First-principles data

compound; symmetry; functional; result; lab value
VFe₄Ni₃; No. 71; r2SCAN meta-GGA; "unscreened plasma energy of free electrons 4.15 eV; least unscreened plasma energy over polarisations 3.08 eV; lowest plasmon 12.97 eV; plasmonic quality −ε1/ε2 at 633 nm 0.12; sunlight absorbed by an opaque piece 36 %; daylight through a 10 nm film 13 %"; -
Ti₂GaN; No. 160; r2SCAN meta-GGA; "unscreened plasma energy of free electrons 3.78 eV; least unscreened plasma energy over polarisations 2.76 eV; lowest plasmon 15.53 eV; sunlight absorbed by an opaque piece 46 %; daylight through a 10 nm film 24 %; width of hyperbolic range 0.00 eV"; -
lutetium dodecaboride (LuB₁₂); No. 225; r2SCAN meta-GGA; "unscreened plasma energy of free electrons 5.45 eV; lowest plasmon 1.58 eV; width of clear window above plasmon 0.00 eV; sunlight absorbed by an opaque piece 51 %; daylight through a 10 nm film 47 %; mean interband ε2 from 800 to 2500 nm 4.5"; plasma energy = 4.9 eV (fit to optical spectra)
TiNiPdCu; I-4m2; r2SCAN meta-GGA; "unscreened plasma energy of free electrons 4.24 eV; least unscreened plasma energy over polarisations 3.86 eV; lowest plasmon 10.77 eV; sunlight absorbed by an opaque piece 43 %; daylight through a 10 nm film 16 %; width of hyperbolic range 0.04 eV"; -